formula  space group  system  expt.  functional  remark  result
ordered AlAs0.75Sb0.25  #8  indium substitutional on aluminum (InAl) (site 3 of 6), 1/24 substitution  -  SCAN0  -  calculated max. energy gap near EF 2.533 eV; calculated HOMO-LUMO energy gap ΔEHL 2.533 eV
Ba2CuF6  #64  neutral vacant fluorine site (VF) (12-fold site), 36-atom supercell  -  r²SCAN0  doubtful  calculated max. energy gap near EF 3.009 eV
CaThBr6  #51  cerium substitutional on thorium (CeTh), 25% Ce doping  -  HSE06+D3(BJ)  -  calculated max. energy gap near EF 1.137 eV; calculated HOMO-LUMO energy gap ΔEHL 1.137 eV
ThTlTe2Cl  #2  selenium substitutional on chlorine (SeCl), 1/6 substitution  -  r²SCAN+rVV10  doubtful: the moment doesn't fit the electron count, so bands are partly filled on this k-mesh  calculated max. energy gap near EF 1.561 eV; calculated HOMO-LUMO energy gap ΔEHL 0.000 eV
Ga3VO7  #160  -  -  HSE12  -  calculated max. energy gap near EF 5.450 eV; calculated HOMO-LUMO energy gap ΔEHL 5.450 eV
kesterite Cu2ZnSnSe4  I-4  -  band gap = 1.05 eV (kesterite, 300 K, direct)  HSE06 hybrid DFT  -  calculated max. energy gap near EF 0.796 eV; calculated HOMO-LUMO energy gap ΔEHL 0.796 eV
ordered Cd0.6Hg0.4S0.6Se0.4  #5  indium substitutional on mercury (InHg), 1/6 substitution  -  HSE06 hybrid DFT  -  calculated max. energy gap near EF 1.074 eV; calculated HOMO-LUMO energy gap ΔEHL 0.000 eV
ordered Hf0.5Zr0.5O2  #109  scandium substitutional on hafnium (ScHf), 1/4 substitution  -  DFT (PBEsol)  doubtful: this method may have relaxed the cell to another structure than the given one  calculated max. energy gap near EF 4.084 eV; calculated HOMO-LUMO energy gap ΔEHL 0.000 eV
gallium(II) sulfide  #166  germanium substitutional on gallium (GeGa), 1/14 substitution  GaS (3-layer polytype, R-3m): band gap = 2.55 eV (film, room-temperature photoluminescence)  HSE06+D3(BJ)  -  calculated max. energy gap near EF 1.323 eV; calculated HOMO-LUMO energy gap ΔEHL 0.532 eV; total magnetization of the cell 1 μ_B; largest local spin magnetic moment μ_spin 0.170 μ_B
chalcopyrite copper aluminum disulfide  -  -  band gap = 3.5 eV (chalcopyrite, 298 K)  HSE06 hybrid DFT  -  calculated max. energy gap near EF 3.189 eV; calculated HOMO-LUMO energy gap ΔEHL 3.189 eV
InGaAl5P7  #160  -  -  DFT (PBEsol)  -  calculated max. energy gap near EF 1.004 eV; calculated HOMO-LUMO energy gap ΔEHL 1.004 eV
alpha-germanium selenide  -  -  band gap = 1.2 eV (optical)  CAM-B3LYP  -  calculated max. energy gap near EF 4.287 eV; calculated HOMO-LUMO energy gap ΔEHL 4.287 eV
cubic zinc telluride  -  tin substitutional on zinc (SnZn), 1/16 substitution  undoped ZnTe (cubic, F-43m): band gap = 2.26 eV (300 K)  HSE06 hybrid DFT  -  calculated max. energy gap near EF 1.196 eV; calculated HOMO-LUMO energy gap ΔEHL 1.196 eV
AlBr4  P-1  neutral H interstitial, 30-atom cell  -  HSE06+D3(BJ)  -  calculated max. energy gap near EF 3.355 eV; calculated HOMO-LUMO energy gap ΔEHL 3.355 eV; total magnetization of the cell 1 μ_B
Ti3Pt3GeSi2  #44  niobium substitutional on titanium (NbTi) (site 1 of 2), 1/12 substitution  -  HSE06 hybrid DFT  -  calculated max. energy gap near EF 1.443 eV; calculated HOMO-LUMO energy gap ΔEHL 0.000 eV
Mg4CdZnO6  #12  -  -  evGW@r²SCAN  -  calculated max. energy gap near EF 5.204 eV; calculated HOMO-LUMO energy gap ΔEHL 5.204 eV